Computed values

crystal & symmetry & system & theory & V/N [Å3/atom] & measured \\
\hline
GeO$_4$Sn & P2$_1$/c & +0.5% biaxial strain in the (001) plane & DFT (PBEsol) & 10.8 & - \\
O$_4$TaY & P$\bar{4}$m2 & at 1.5 GPa & DFT (PBEsol) & 11.1 & O4TaY (P2/c) at ambient pressure: volume 12.22 Å³/atom (diffraction) \\
Ni$_3$PdSi$_4$ & Pm & - & rSCAN & 12.7 & - \\
AlO$_4$Ta & I4$_1$md & - & DFT (PBEsol) & 10.3 & AlO4Ta (C2/m): volume 11.73 Å³/atom (diffraction) \\
N$_4$ScSn$_3$ & Pm$\bar{3}$m & - & DFT (r2SCAN) & 13.5 & - \\
Al$_6$In & C2/m & - & PET-OMat-S (machine-learned potential) & 18.2 & - \\
W3Ag2 & Fmmm & -1.2% biaxial strain in the (100) plane & EAM (force field) & 16.5 & - \\
tetragonal O$_3$PbTi & - & at 16 GPa & DFT (r2SCAN) & 11.4 & O3PbTi (P4mm) at ambient pressure: volume 12.63 Å³/atom (diffraction) \\
thortveitite-type In$_2$O$_7$Si$_2$ & - & +1.5% biaxial strain in the (100) plane & DFT (LDA) & 11.9 & unstrained In2O7Si2 (C2/m): volume 11.89 Å³/atom (300 K, diffraction) \\
AlZr & P4/mmm & +0.8% uniaxial strain along [001] & EAM (force field) & 20.9 & - \\
Hf$_2$N$_6$NbTa$_3$ & P$\bar{6}$m2 & - & SevenNet-l3i5 (machine-learned potential) & 11.1 & - \\
Pb3ZrSn2O9 & P4mm & - & DFT (PBEsol) & 13.9 & - \\
RuNiAl2 & P4/mmm & -1.5% biaxial strain in the (001) plane & DFT (PBE) & 12.7 & - \\
MgZnO2 & R-3m & -3% uniaxial strain along [0001] & PET-OMAD-S (machine-learned potential) & 9.4 & - \\
BiO$_3$Rb & Pm$\bar{3}$m & - & DFT (PBEsol) & 15.5 & - \\
GeO$_4$Te & Cmmm & - & DFT (PBEsol) & 11.9 & - \\